- AlInSb$_{2}$ (Cm), -1% uniaxial strain along [010]: MACE-MPA-0 (machine-learned potential) volume 26 Å³/atom
- BiCuS$_{2}$ (R$\bar{3}$m): LDA volume 19 Å³/atom; vs observed: BiCuS2 (Pnma): volume = 21.85 Å³/atom (diffraction)